DFT results

When SrBaRhO4 (No. 107) is calculated with PBEsol (remark: doubtful), the DOS within ~0.2 eV of EF is 0.539 states/eV per atom, the electron spin polarization in an energy window around EF is -28.08 % and the largest local magnetic moment (spin contribution) is 0.525 Bohr magnetons.

We ran PBEsol on Ga2NP (No. 156) (-3% biaxial strain in the (0001) plane) and found that its strain component in the direction normal to (0001) is 1.613 %.

In experiments on unstrained TiO2 (anatase, I41/amd), the smallest direct gap is 3.98 eV (experiment quoted from earlier work). We ran PBEsol0 on TiO2 (No. 141) (on the lattice of HfO2) and found that its calculated minimum vertical band gap is 4.104 eV.

Measurements on PrSc3B4O12 (C2/c) find a volume of 11.00 Å³/atom (diffraction). When PrSc3B4O12 (No. 155) is calculated with MACE-MPA-0+D3(BJ) (machine-learned potential), the average volume per atom is 11.1 A^3/atom.

We ran HSE06@PBE on Zn3SSeTe (No. 156) and found that its calculated minimum vertical band gap is 1.119 eV.

We ran PBEsol on AlAsO4 (P3121) (on the lattice of AlPO4) and found that its mean distance to the closest neighbouring atom is 1.704 angstrom and its As-site bond length averaged over the 4 nearest neighbours is 1.695 angstrom.

When In3GaTe2S2 (No. 156) (+0.75% biaxial strain in the (0001) plane) is calculated with PBE+D3(BJ), the calculated band gap is 0.31 eV.

We ran PET-OMAD-S (machine-learned potential) on PbCdSSe (No. 160) and found that its average volume per atom is 30.6 A^3/atom.

We ran PBE+D3(BJ) on ZrWMo2S8 (No. 25) (+2% uniaxial strain along [100]) and found that its strain energy is 3.931 meV per atom and its uniaxial stress (tension positive) is 3.442 GPa.

We ran r2SCAN on CsLaCrO4 (No. 129) and found that its net magnetic moment μ is 0.00 μB per atom.

When TaWSe4 (P-6m2) is calculated with PBE+D3(BJ), the calculated band gap is 0.00 eV.

We ran WC on NbTiSi4 (No. 12) (+1.5% biaxial strain in the (001) plane) and found that its DOS within ~0.4 eV of EF is 0.426 states/eV per atom.

When Al2InGaS6 (No. 187) is calculated with r2SCAN, the calculated band gap is 0.71 eV.

We ran r2SCAN on VRuO4 (No. 65) (-1.2% uniaxial strain along [001]) and found that its DOS at EF is 0.544 states/eV per atom.

When Fe5Pt3Ni2 (No. 123) (+1.5% uniaxial strain along [100]) is calculated with PBE, the calculated band gap is 0.00 eV.

When Ni3Cu3Sn2 (No. 166) is calculated with PBEsol, the DOS within ~0.2 eV of EF is 0.439 states/eV per atom.